DFT results

Compound, Space group, Case, Functional, Remark, Result, observed
AgLa3N3, P4/mmm, -, vdW-DF, -, mean density of states in a window of roughly ±0.2 eV centred on EF 0.422 states/eV per atom, -
GaN, -, -, AM05, -, theoretical bandgap 2.0 eV, "band gap = 3.39 eV (2H, direct)"
FrAu3S2, P-3m1, -, HSE06, -, theoretical bandgap 3.0 eV, -
KAsF6, R-3, -3% uniaxial strain along [0001], PBEsol, -, strain energy 1.480 meV per atom; axial stress under uniaxial loading (tensile positive) -1.145 GPa, -
RbO2Cl, Cmcm, -, r2SCAN+D4, -, cell volume per atom 20 Å³ per atom, -
RuPdNi2, P4/mmm, -, r²SCAN, "doubtful: a missing or small moment may come from starting with too little spin, or none", lowest ω_opt(Γ) (< 0 if imaginary) 149.4 cm-1, -
Cu4AuCa, F-43m, -, PET-MAD-S 1.6 (machine-learned potential), -, Hill shear modulus 37.80 GPa; VRH-averaged elastic modulus E 99.07 GPa; C11 130.4 GPa; C12 65.57 GPa; C44 41.86 GPa; Poisson's ratio (Hill) 0.311, -
Cd3PbSe3Te, Pmm2, ε_biax = -3% in the (010) plane, B3LYP, -, theoretical smallest valence-to-conduction band gap at the same k-point 2.529 eV, -
ordered In0.2Ga0.8P0.6As0.4, R3m, -, MGGAC, -, electron band mass 0.23 mₑ, -
Cs2SF4Cl2, I4/m, in the unit cell of Cs2SeF4Cl2, HSE06, -, theoretical smallest valence-to-conduction band gap at the same k-point 3.084 eV, -
CdRhIrTi, F-43m, -, vdW-DF3-opt2, -, E_form -0.5 eV atom⁻¹, -
Zn2Sc, P-3m1, -, WC, -, cell volume per atom 16 Å³ per atom, -
ordered Cd0.75Hg0.25S0.25Se0.75, Amm2, -, MACE-MPA-0 (machine-learned potential), -, bulk modulus K 40 GPa, -
P2Te3, C2/m, -, r2SCAN+D3(BJ), doubtful: the gap is so narrow that the bands may be crossed or inverted, theoretical bandgap 0.1 eV, -
PtCoO2, R-3m, -1.2% biaxial strain in the (0001) plane, HSE06, -, theoretical bandgap 0.0 eV, "unstrained PtCoO2 (delafossite 3R, R-3m): band gap = 0 eV (metallic, no gap)"
ScAlN2, P3m1, at 7.5 GPa, r²SCAN, -, volumetric strain -4.068 %, -
TaTiSi4, F222, -, PBEsol+DMFT, -, long-time d-shell moment in the paramagnet (maximum over sites) 0.043 μB; instantaneous d-shell moment (maximum over sites) 1.626 μB; quasiparticle mass renormalisation 1.046, -
InLiLaNaCl6, R3, -, r²SCAN, -, E_form -2.1 eV atom⁻¹, -
CoFeTiSi, F-43m, ε_biax = +0.75% in the (001) plane, LDA, -, mean density of states in a window of roughly ±0.2 eV centred on EF 0.669 states/eV per atom; mean Fermi velocity ⟨vF⟩ 1.857 10⁵ m/s, -
BeO, P63/m, -, r²SCAN, doubtful: two programs disagree under PBEsol, αV/3 (300 K) 3.931 ppm/K; average Grüneisen parameter at 300 K 0.766, "BeO (P63mc): Grüneisen parameter = 1.19 (298 K); BeO (wurtzite, P63mc): linear thermal expansion coefficient = 7.5 10⁻⁶/K (ceramic)"
low-cristobalite GaPO4, -, -, PBEsol, -, static k value 5, "GaPO4 (P3121): static permittivity = 6.6 (single crystal, along c, 293 K, dielectric measurement at 50 kHz)"
IrRhCdGa, F-43m, -, PBEsol, without LO-TO splitting, top zone-centre optical mode 215 cm-1, -
Al4Pt2Ru, R-3m, +2% uniaxial strain parallel to [0001], PBEsol, -, cell volume per atom 15 Å³ per atom, -
Ni2C, Pnnm, -, HSE06, -, cell volume per atom 9 Å³ per atom, -